ordered PbHf0.5Ti0.5O3 in Amm2; SevenNet-l3i5 (machine-learned potential) (remark: without LO-TO splitting); highest zone-center phonon frequency: 757 cm-1
Ag1 In1 Pd1 Re1 in F-43m, at 4 GPa; PET-OMat-S (machine-learned potential) (remark: without LO-TO splitting); highest zone-center phonon frequency: 163 cm-1
ordered Si0.5Ge0.5 in P-3m1; PBE (remark: without LO-TO splitting); highest zone-center phonon frequency: 471 cm-1; vs experimental value: Si0.5Ge0.5 (diamond-type random alloy, Fd-3m): highest zone-centre phonon 490 cm⁻¹ (film, 300 K, Raman scattering)
Ba1 O6 Pb1 Ru2 in Imm2; MACE-MPA-0 (machine-learned potential) (remark: without LO-TO splitting); highest zone-center phonon frequency: 539 cm-1
C2 Hf1 Y1 in R-3m, on the lattice of YNbC2; PET-MAD-S 1.6 (machine-learned potential) (remark: without LO-TO splitting); highest zone-center phonon frequency: 623 cm-1
CuAu-I ordered In0.5Ga0.5As in P-4m2, at 3 GPa; PBEsol (remark: without LO-TO splitting); highest zone-center phonon frequency: 256 cm-1
CuPt-ordered In0.5Ga0.5P; PBE+D3(BJ) (remark: without LO-TO splitting); highest zone-center phonon frequency: 354 cm-1; vs experimental value: In0.5Ga0.5P (alloy, F-43m): highest zone-centre phonon 372 cm⁻¹ (infrared transmission)
S8 Sn3 Zr1 in R-3m, -0.75% biaxial strain in the (0001) plane; PBE (remark: without LO-TO splitting); highest zone-center phonon frequency: 317 cm-1